Computed values

AuCuSb2 [No. 164], (10-10)-oriented surface, 15.1 Å film / DFT (PBE) / D(E) averaged from about 0.2 eV below to about 0.2 eV above E_F 0.334 states/eV per atom
Co4HfZrSi4 [C2/m], (010) surface, 5.6 Å film / DFT (PBE) / D(E) averaged from about 0.2 eV below to about 0.2 eV above E_F 1.017 states/eV per atom
Y2AlSi2 [No. 71], indium atom occupying an aluminum lattice site (In_{Al}), 25% In / DFT (r2SCAN) / D(E) averaged from about 0.4 eV below to about 0.4 eV above E_F 0.385 states/eV per atom
2H-SiC [P63mc], under -0.5% of biaxial strain in the (0001) plane / hybrid DFT (HSE06) / computed maximum gap around the Fermi energy 3.122 eV / computed HOMO-LUMO gap 3.122 eV [experiment: unstrained SiC (2H, P63mc): band gap = 3.3 eV]
Ga4AlP5, thin film exposing the (100) face, about 9 Å thick ({310} on the underlying cubic axes), with B for the outermost Ga / PBE0@PBE / computed energy gap 2.20 eV
Ni2AuIn2 [No. 156], (11-20)-oriented surface, 6.4 Å film / DFT (r2SCAN) (remark: doubtful: it includes the strain energy of another functional's geometry) / surface energy σ 1.11 J m⁻²
cubic niobium-tin, lead atom occupying a tin lattice site (Pb_{Sn}), 1 in 8 / DFT (PBEsol) (remark: doubtful) / D(E) averaged from about 0.4 eV below to about 0.4 eV above E_F 1.049 states/eV per atom
WMoSe4 [No. 187], neutral selenium antisite on the tungsten site (Se_{W}), 24-atom cell, from the pure elements / DFT-LDA (remark: doubtful: it includes the strain energy of another functional's geometry) / E_f 4.60 eV
CdZn3O4 [No. 115], neutral interstitial cadmium (Cd_{i}), 32-atom cell, from the pure elements / DFT (PBE) (remark: doubtful) / E_f 3.21 eV
rock-salt NaCl [Fm-3m] / revPBE+D3(BJ) / mean atomic volume 21.7 Å3/atom [experiment: volume = 21.99 Å³/atom (293 K, diffraction)]
MgZnSe2 [No. 160], (11-20)-oriented surface, 6.1 Å film / HSE06@PBE / electron affinity χ 3.24 eV
Mg7Al [P-6m2] / DFT (PBEsol) / unit-cell parameter a 6.247 Å / length of lattice vector c 5.102 Å
SnGe13Si2 [No. 156], bismuth atom occupying a germanium lattice site (Bi_{Ge}) (site 8 of 13), 1 in 39 / DFT (r2SCAN) (remark: doubtful: it includes the strain energy of another functional's geometry) / substitution energy E_sub 1.51 eV
vanadium diselenide (VSe2) [No. 164], two-dimensional (2D) nanosheet, 1 layer / vdW-DF / workfunction 5.34 eV [experiment: VSe2 (P-3m1): work function = 5 eV (film, 1 layer, 300 K, synchrotron photoemission)]
sphalerite-type cadmium selenide, (110)-oriented surface, 10.8 Å film / HSE06@PBE / computed energy gap 2.03 eV [experiment: bulk CdSe (zincblende, F-43m): band gap = 1.7 eV (300 K)]
TaMoN2 [No. 156] / DFT (PBE) / D(E) averaged from about 0.4 eV below to about 0.4 eV above E_F 0.331 states/eV per atom